Simulation summary

Q: What does r²SCAN+rVV10 give for CaGe2Cl4 (P-3m1) (gap: HSE06, wavelength: 589, thickness: 500)?
A: The theoretical Kane energy of the transition across the least direct gap is 9.53 eV.

Q: What does r²SCAN+rVV10 give for KCd₄P₃ (R3̄m)?
A: The density is 5.02 g/cm³, the energy above competing phases is -32 meV/atom and the cohesive energy is 2.40 eV/atom.

Q: What does PBEsol give for double perovskite LiLa₂RuO₆?
A: The density is 6.64 g/cm³.

Q: What does r2SCAN give for Ni₂InSbO₆ (R3)?
A: The density is 6.77 g/cm³, the energy above competing phases is 0 meV/atom and the cohesive energy is 4.63 eV/atom.

Q: What does r2SCAN give for BaPt3Ga4 (P4/mmm) (no spin)?
A: The volume is 19.9 Å³ per atom.

Q: What does r²SCAN+D4 give for BiSb (Pnma) (without spin polarization)?
A: The density is 8.29 g/cm³ and the states at Fermi level is 0.033 per eV per atom.
In the lab, BiSb (R-3m) shows a density of 8.392 g/cm³ (284.15 K, specific gravity of Bi-Sb alloy).

Q: What does r²SCAN+U give for Zn2VO4 (Imma)?
A: The volume is 10.6 Å³ per atom.

Task: estimate the r²SCAN+rVV10 result for Na2RuTaO6 (P21/c).
Answer: net moment 0.00 μB per atom

Task: estimate the r²SCAN+D4 result for As₄Se₂S₃ (P2₁/m).
Answer: density 3.83 g/cm³ and energy above competing phases 19 meV/atom

Q: What does r²SCAN+U give for Cs₃NiO₂(O₂)₂ (C2)?
A: The volume is 24.8 Å³ per atom.

Q: What does PET-MAD give for SrTa₄O₁₁ (Cmmm) (temperature: 1200)?
A: The mean linear thermal expansion from 300 K to 1200 K in dynamics under a universal potential is 3.9 10⁻⁶/K and the largest less least expansion among the cell's axes, from 300 K to 1200 K, in dynamics under a universal potential is 7.5 10⁻⁶/K.

Q: What does r²SCAN+U give for Na₂MnCl₄ (P4₂/mmc)?
A: The largest altermagnetic splitting is 0.14 eV, the mean altermagnetic splitting is 0.019 eV and the lead of the best altermagnetic order over the best other is 1.0 meV per magnetic atom.

Task: estimate the r²SCAN+U result for FeTiBr₄ (P2/m).
Answer: energy of formation -1.16 eV per atom

Task: estimate the r²SCAN+rVV10 result for NaH₂P₃O₆F₆ (C2/c).
Answer: net moment 0.00 μB per atom

Q: What does PBE give for Gd₃MnCl (P3m1)?
A: The net moment is 2.97 μB per atom.

Q: What does r2SCAN give for UIr (I2₁3)?
A: The bulk modulus is 222 GPa.

Q: What does r²SCAN+U give for La₂NiO₄ (Cmce)?
A: The net moment is 0.00 μB per atom.

Q: What does r²SCAN+rVV10 give for LiThNF2 (I41/amd)?
A: The volume is 13.2 Å³ per atom.

Q: What does r2SCAN give for Li₆SiS₄I₂ (Cc)?
A: The theoretical band gap is 3.74 eV.

Task: estimate the r²SCAN+rVV10 result for NaRhS₂ (P6₃/mmc).
Answer: density 4.45 g/cm³, energy above competing phases 23 meV/atom and cohesive energy 4.19 eV/atom

Q: What does r²SCAN+U give for Sr₃Fe₂O₅ (Cmmm)?
A: The theoretical least direct gap is 1.80 eV.

Task: estimate the r²SCAN+rVV10 result for ZrIrBi (F4̄3m).
Answer: energy of formation -0.78 eV per atom

Task: estimate the PBE result for CaTa₂O₆ (Pmc2₁) (compare: structure).
Answer: volume in PBE 13.27 Å³ per atom and formation energy in PBE -2.993 eV per atom
Experiment gives CaTa2O6 (Pnma) a volume of 12.41 Å³/atom (diffraction).

Q: What does r2SCAN give for A15 V₃As (Pm3̄n)?
A: The net moment is 0.00 μB per atom.

Task: estimate the r²SCAN+U result for LiMnVO₅ (P6̄).
Answer: largest atomic moment 2.55 μB, magnetisation 0.00 T and lead of parallel spins over the best other order -47.5 meV per magnetic atom

Q: What does r2SCAN give for Zr2Ni2Sn (P42/mnm)?
A: The volume is 17.0 Å³ per atom.
Experiment gives Zr2Ni2Sn (P4/mbm) a volume of 17.05 Å³/atom (diffraction).

Q: What does HSE06 give for Ac₄Te₅S (P2₁/m)?
A: The theoretical band gap is 1.12 eV.

Task: estimate the PBE result for MnNiPt (Pnma).
Answer: density 12.89 g/cm³, energy above competing phases 32 meV/atom, cohesive energy 5.01 eV/atom and states at Fermi level 0.87 per eV per atom

Q: What does r2SCAN give for Ca₂AgZn₂P₃ (P6₃/mmc)?
A: The volume is 19.9 Å³ per atom.

Q: What does r²SCAN+rVV10 give for Tl₂Cu₂SnSe₄ (Fmm2)?
A: The net moment is 0.00 μB per atom.

Q: What does r2SCAN give for the ScMgTl (131) surface (Cmmm)?
A: The surface energy is 0.90 J/m².

Task: estimate the r²SCAN+rVV10 result for SrBiCuTe₃ (Cmcm).
Answer: shear modulus 14 GPa and Young's modulus 38 GPa